First-principles data

| formula | symmetry | method | result | experimental value |
|---|---|---|---|---|
| Au2PtAl | P4mm | DFT (r2SCAN) | calculated band gap with spin-orbit coupling 0.00 eV | - |
| GaPtMg2Ba | P4/mmm | DFT (r2SCAN) | resistivity times mean free path along worst axis 45.2 ×10⁻¹⁶ Ω m²; spin polarisation of current 31 % | - |
| AlV6P | Pm-3 | DFT (r2SCAN) | permittivity at 633 nm (ε1) 0.65; permittivity at 633 nm (ε2) 31 | - |
| Ce2Ge3O9 | P-1 | r2SCAN+U shifted to the HSE06 gap | onset of direct absorption at 1 per μm 5.10 eV; calculated onset above band gap 2.20 eV; onset of direct absorption at 10 per μm 6.47 eV; direct absorption at 589 nm 0.00 per μm; efficiency of an ideal solar cell 0.5 μm thick by direct absorption 0.8 % | - |
| CaLi2At4 | C2/m | r2SCAN shifted to the HSE06 gap + spin-orbit coupling | calculated onset above band gap 0.12 eV; onset of direct absorption at 10 per μm 3.73 eV; direct absorption at 589 nm 0.00 per μm; efficiency of an ideal solar cell 0.5 μm thick by direct absorption 7.0 % | - |
| AgPS3 | P42/mnm | r2SCAN+rVV10 | distance to the next valence band 0.00 eV | - |
| FeCoBrCl4 | C2/m | r2SCAN+U+rVV10 | mean field temperature 199 K; Curie Weiss temperature -213 K; magnon bandwidth 31 meV; fastest magnon speed 8.0 km/s | - |
| Rb3Mo10O30 | C2/m | r2SCAN+U | mean Bader charge (Rb) 0.92 e; mean Bader charge (Mo) 2.79 e; mean Bader charge (O) -1.02 e | - |
| chromium(II) orthosilicate | Fddd | r2SCAN+U | distance to the next valence band of its spin 0.00 eV | - |
| Fe10AlB3 | Fm-3m | DFT (r2SCAN) | mean Bader charge (Fe) 0.13 e; mean Bader charge (Al) 1.46 e; mean Bader charge (B) -0.92 e | - |
| Pb3La5S | P63/mcm | DFT (r2SCAN) | nearest neighbours (La–S) 2.96 Å; nearest neighbours (La–Pb) 3.34 Å | - |
| Rh2BaB2N | I4/mmm | DFT (r2SCAN) | electrons per atom (filled shells, N 2p) 4.2; band centre from the Fermi level (filled shells, N 2p) -4.79 eV | - |
| Y6Si2PSe3 | C2/m | DFT (r2SCAN) | bulk modulus 76 GPa | - |
| Zr3Hf2Sc2 | C2/m | DFT (r2SCAN) | electrons per atom (filled shells, Sc 3d) 1.9; band centre from the Fermi level (filled shells, Sc 3d) -1.05 eV; electrons per atom (filled shells, Hf 5d) 3.0; band centre from the Fermi level (filled shells, Hf 5d) -1.30 eV; electrons per atom (filled shells, Zr 4d) 3.1; band centre from the Fermi level (filled shells, Zr 4d) -1.28 eV | - |
| Ga3Rh4MgSr2 | P-4m2 | DFT (r2SCAN) | interband ε2 (0.5 eV) 76; interband ε2 (0.75 eV) 62; interband ε2 (1 eV) 32; interband ε2 (1.25 eV) 27; interband ε2 (1.5 eV) 26; interband ε2 (2 eV) 18 | - |
| U8ThO18 | P-1 | r2SCAN+U | nearest neighbours (U–O) 2.27 Å; nearest neighbours (Th–O) 2.38 Å | - |
| AlRh6Ti | P4/mmm | DFT (r2SCAN) | nearest neighbours (Rh–Rh) 2.67 Å; nearest neighbours (Rh–Al) 2.68 Å; nearest neighbours (Ti–Rh) 2.69 Å | - |
| Bi2BrF5 | Immm | r2SCAN + spin-orbit coupling | valence spin splitting 0.00 meV; valence spin splitting coefficient α 0.00 eV Å; conduction spin splitting 0.00 meV; conduction spin splitting coefficient α 0.00 eV Å | - |
| In3Cu8Hf | R3m | DFT (r2SCAN) | shear modulus 57.6 GPa; Young's modulus 151 GPa; Poisson ratio 0.31; density 9.84 g/cm³; hydrostatic bulk modulus 132 GPa; universal anisotropy index 0.15 | - |
| Na2Zn2O3 | P43212 | DFT (r2SCAN) | volume 12.7 Å³/atom | Na2Zn2O3 (P21/c): volume = 12.91 Å³/atom (diffraction) |
| YLa2Si2 | P4/mbm | DFT (r2SCAN) | site moments (La) 0.07 μB; site moments (Y) 0.11 μB | - |
| PdCa2Cl8 | C2/m | r2SCAN+rVV10 | distance to the next valence band 0.01 eV | - |
| ScZrMnNi3 | R3m | DFT (r2SCAN) | interband ε2 (0.5 eV) 54; interband ε2 (0.75 eV) 61; interband ε2 (1 eV) 44; interband ε2 (1.25 eV) 36; interband ε2 (1.5 eV) 38; interband ε2 (2 eV) 22 | - |
| Ta2Te2Se | C2/m | r2SCAN+rVV10 | states at the Fermi level per eV per atom of its element (Ta 5d) 0.63; states at the Fermi level per eV per atom of its element (Te 5s) 0.008; states at the Fermi level per eV per atom of its element (Te 5p) 0.26; states at the Fermi level per eV per atom of its element (Se 4p) 0.16 | - |
| ErAsTe | Pnma | DFT (r2SCAN) | band centre from the valence band top (filled shells, Te 5s) -11.32 eV; electrons per atom (filled shells, Te 5p) 4.4; band centre from the valence band top (filled shells, Te 5p) -2.85 eV | - |
| InHo2 | P63/mmc | DFT (r2SCAN) | nearest neighbours (Ho–In) 3.08 Å; nearest neighbours (Ho–Ho) 3.34 Å | - |
| Sr6BiAlB6O18 | R-3 | hybrid DFT (HSE06) | calculated least direct gap 5.59 eV; calculated band gap with spin-orbit coupling 4.48 eV; calculated least direct gap with spin-orbit coupling 4.55 eV | - |
| Ga10NiCoSc2 | P4/mmm | DFT (r2SCAN) | absorption of a small sphere in water (400 to 700 nm) 10 μm²/μm³; absorption of a small sphere in water (700 to 1350 nm) 4.8 μm²/μm³ | - |
| FeMgLa4 | Immm | DFT (r2SCAN) | field gradient Vzz (Mg) 0.10 ×10²¹ V/m²; field gradient's asymmetry (Mg) 0.40; quadrupole coupling size (Mg) 0.492 MHz; highest NQR line (Mg) 0.143 MHz; field gradient Vzz (Fe) 2.02 ×10²¹ V/m²; field gradient's asymmetry (Fe) 0.87 | - |
| Sr3Si4P6 | P21/m | r2SCAN shifted to the HSE06 gap | calculated onset above band gap 1.00 eV; onset of direct absorption at 10 per μm 2.92 eV; direct absorption at 589 nm 0.66 per μm; efficiency of an ideal solar cell 0.5 μm thick by direct absorption 11.1 % | - |
| In3ZnSr2 | Cm | DFT (r2SCAN) | electrons per atom (filled shells, Zn 3d) 10; band centre from the Fermi level (filled shells, Zn 3d) -7.27 eV; electrons per atom (filled shells, In 5s) 1.3; band centre from the Fermi level (filled shells, In 5s) -5.57 eV; electrons per atom (filled shells, In 5p) 2.8; band centre from the Fermi level (filled shells, In 5p) -2.07 eV | - |
| NpCe2K3Se6 | C2/m | r2SCAN+rVV10 | magnetisation 0.19 T | - |